formula; symmetry; system; measured; functional; remark; result
OsO4; I-42m; -; -; PET-OMat-S+D3(BJ) (machine-learned potential); -; "shear modulus (Hill average) 8.08 GPa; Young's modulus (Hill average) 19.53 GPa; elastic constant C11 25.02 GPa; elastic constant C12 -1.19 GPa; elastic constant C13 7.91 GPa; elastic constant C33 22.22 GPa"
Ti3Pt3Ge2Si; Imm2; -; -; optB88-vdW; doubtful: it includes the strain energy of another functional's geometry; energy of formation -0.9 eV per atom
hexagonal SrNiO3; P63/mmc; (11-20) plane strained biaxially by +2.4%; -; vdW-DF3-opt1; -; theoretical smallest direct gap 1.327 eV
Zr2Si; I4/mcm; -2.4% [110] uniaxial strain; unstrained Zr2Si (I4/mcm): volume = 19.39 Å³/atom (diffraction); CHGNet 0.3.0 (machine-learned potential); -; volume 20 Å³ per atom
Ti2Al2WRu3; P4mm; -; -; r2SCAN meta-GGA; -; bulk modulus 215 GPa
BaSr4Mg4; I4/mmm; -; -; SevenNet-l3i5 (machine-learned potential); doubtful: it relaxed to a cell whose proportions differ from the given one's by over 8%; bulk modulus 16 GPa
In2SeS; P-6m2; -; -; DFT-LDA; -; volume 26 Å³ per atom
TaS2; -; sheet, +2.4% uniaxial strain in its plane, at right angles to a shortest lattice vector, other dimensions held; -; r2SCAN meta-GGA; -; theoretical band gap 0.0 eV